First-principles data

When Zn2Pb2SeS3 [Pm] is calculated with r2SCAN+rVV10, the average volume per atom is 24 Å³ per atom.
When Pb2Hg4Se3S3 [P1] (+3% biaxial strain in the (001) plane, other dimensions held) is calculated with GW (G0W0@HSE06), the computed lowest direct bandgap is 2.293 eV.
When In2Ga5Sb7 [R3m] is calculated with r2SCAN (remark: without LO-TO splitting), the ω_max(Γ) is 220 cm^-1.
When Zr2VTa [R-3m] is calculated with PBEsol (remark: not the ground state), the shear sound speed (polycrystalline) is 1.633 km/s and the Debye temperature derived from elastic moduli is 207.5 K.
When Na2HgBr2Cl2 [Cmmm] is calculated with PBEsol, the heat of formation is -1.3 eV/atom.
We ran PBEsol on Sc2AlGaN4 [C2/m] (+1.2% biaxial strain in the (001) plane) and found that its wavenumber of the lowest-lying optical phonon at the Brillouin zone centre (negative if imaginary) is 125.4 cm^-1, its one-third of the trace of the high-frequency dielectric tensor is 8.499 and its n_avg (long-wavelength limit, mean over directions) is 2.915.
When ordered Mg0.75Zn0.25Se [R-3m] (at 10 GPa) is calculated with r2SCAN, the average volume per atom is 18 Å³ per atom.
We ran r2SCAN on SnSiSe3 [R-3] (remark: doubtful: it relaxed to a cell whose proportions differ from the given one's by over 8%) and found that its heat of formation is -0.3 eV/atom.
When gamma-gallium selenide is calculated with SCAN+rVV10, the average volume per atom is 24 Å³ per atom. Experimentally, GaSe (P63/mmc) has a volume of 24.24 Å³/atom (diffraction).
When RbN3 (rubidium azide) [I4/mcm] (on the lattice of KN3) is calculated with PBEsol, the wavenumber of the lowest-lying optical phonon at the Brillouin zone centre (negative if imaginary) is 66.12 cm^-1, the one-third of the trace of the high-frequency dielectric tensor is 2.808, the n_avg (long-wavelength limit, mean over directions) is 1.676 and the birefringence n_∥ − n_⊥ relative to the optic axis is -0.231.
We ran LDA on YInCO [R-3m] (remark: doubtful: it includes the strain energy of another functional's geometry) and found that its heat of formation is -1.3 eV/atom.
We ran r2SCAN on MoPd4 [I4/m] (+3% biaxial strain in the (001) plane, other dimensions held) and found that its average nearest-neighbor distance is 2.755 Å, its minimum first-shell distance around Pd is 2.754 Å and its longest Pd–neighbour distance in the first coordination sphere is 2.961 Å.